Computed values

r2SCAN meta-GGA gives Sc3Tl (space group Pm-3m) (remark: without LO-TO splitting) a highest Γ-point phonon frequency of 229 cm^-1. DFT (PBEsol) gives YRu2NiGa4 (space group R-3m) a DOS within ~0.2 eV of EF of 0.510 states/eV per atom, a G_VRH of 55.79 GPa, a VRH-averaged elastic modulus E of 146.6 GPa, a C11 of 254.2 GPa, a C12 of 117.1 GPa and a C13 of 83.70 GPa. r2SCAN meta-GGA predicts that MgLi2GeS4 (space group I-42m) has a bulk modulus B0 of 45 GPa. r2SCAN meta-GGA predicts that Ag3InAl2Se6 (space group I-4) (at 2 GPa) has a lattice parameter a of 5.990 Å, a c-axis length of 33.27 Å, a crystallographic density Dx of 5.376 g/cc, a mean nearest-neighbour distance of 2.455 Å, a shortest In–X distance (X in the first shell) of 2.578 Å and a longest In–neighbour distance in the first coordination sphere of 2.579 Å. DFT (PBEsol) predicts that KTiCl3 (space group P63/mmc) has a DOS within ~0.2 eV of EF of 0.395 states/eV per atom, a spin polarization ratio near the Fermi energy of 82.51 % and a maximum spin magnetic moment on a single atom of 0.757 μB. vdW-DF-cx gives orthorhombic SRO a DOS within ~0.4 eV of EF of 0.544 states/eV per atom, a spin polarization ratio near the Fermi energy of -15.90 % and a maximum spin magnetic moment on a single atom of 1.270 μB. As measured, it has an ordered moment of 1.4 μB (for Ru, neutron powder diffraction). DFT (PBEsol) predicts that LiGaC4N4 (space group P-43m) has a bulk modulus B0 of 25 GPa. TPSS predicts that γ-molybdenum monocarbide (space group P-6m2) has a DOS within ~0.2 eV of EF of 0.211 states/eV per atom and a mean magnitude of the group velocity on the Fermi surface of 5.539 10⁵ m/s. WC predicts that lutetium (space group P63/mmc) has a DOS within ~0.2 eV of EF of 1.728 states/eV per atom and a mean magnitude of the group velocity on the Fermi surface of 2.907 10⁵ m/s. HSE06 hybrid DFT predicts that silver(I) carbonate (space group P21/m) (-1% uniaxial strain along [001]) has a lattice parameter a of 3.427 Å, a lattice parameter b of 9.703 Å, a c-axis length of 4.925 Å, a crystallographic density Dx of 5.631 g/cc, a mean nearest-neighbour distance of 1.590 Å and a shortest Ag–X distance (X in the first shell) of 2.202 Å. Experimentally, Ag2CO3 (P21/m) has a = 4.852, b = 9.549, c = 3.254 Å (295 K, synchrotron X-ray powder diffraction, on the paper's own axes). Experimentally, unstrained Ag2CO3 (P21/m) has a density of 6.077 g/cm³ (given as specific gravity). EAM (force field) gives Ag7Al (space group Fmmm) (remark: without LO-TO splitting) a highest Γ-point phonon frequency of 227 cm^-1. DFT (PBEsol) predicts that HfZr2N (space group Immm) (+1.5% biaxial strain in the (001) plane) has a computed bandgap energy of 0.0 eV. DFT (PBEsol) gives W2P3 (space group C2/m) a ΔHf of -0.5 eV per atom. DFT (PBEsol) gives In2Al2PAs3 (space group Cmmm) (at 4 GPa) a mean atomic volume of 19 Å^3/atom. Stillinger-Weber (force field) gives Cd6S2SeTe3 (space group P3m1) (-1.6% biaxial strain in the (10-10) plane) a strain energy Es of 4.489 meV per atom and a direction-averaged in-plane stress σip (positive for tension) of -1.525 GPa. DFT (PBEsol) gives Pd2TeSeS2 (space group P1) (P1 order with 56% unlike pairs) a crystallographic density Dx of 6.266 g/cc and a mean nearest-neighbour distance of 2.329 Å. HSE06 hybrid DFT predicts that PbCd2Te3 (space group C2/c) has a DOS within ~0.4 eV of EF of 0.088 states/eV per atom. r2SCAN+D3(BJ)-ATM predicts that tetragonal lutetium pyrogermanate has a lowest Γ-point phonon frequency excluding acoustic modes (imaginary reported as negative) of 59.08 cm^-1, an average high-frequency dielectric constant of 3.560, a zero-frequency electronic refractive index (directional average) of 1.887 and a birefringence (ne − no) of -0.010. PET-OMat-S (machine-learned potential) gives Co3Pd4Ni (space group Pmm2) a G_VRH of 56.28 GPa, a VRH-averaged elastic modulus E of 151.1 GPa, a ν_VRH of 0.343, an aggregate compressional wave velocity VP of 4.768 km/s, a vt (polycrystal) of 2.333 km/s and an elastic Debye temperature θD of 329.5 K. vdW-DF-C09 predicts that GaAlSe2 (space group I4/mcm) (remark: doubtful: the gap is so narrow that the bands may be inverted) has a me* of 0.31 m_e. DFT (PBEsol) predicts that Rh2Al2Sn (space group P-3m1) (remark: without LO-TO splitting) has a highest Γ-point phonon frequency of 336 cm^-1. mBEEF gives PuOs2Sn2 (space group I4/mmm) (remark: doubtful: it includes the strain energy of another functional's geometry) a ΔHf of 0.2 eV per atom. DFT-LDA predicts that Ag2ZnAlTe4 (space group C2) has a computed bandgap energy of 0.0 eV. MACE-MPA-0 (machine-learned potential) gives CrNi6Al (space group P4/mmm) a G_VRH of 98.41 GPa, a VRH-averaged elastic modulus E of 250.5 GPa, a C11 of 273.5 GPa, a C12 of 138.3 GPa, a C13 of 142.7 GPa and a C33 of 259.2 GPa.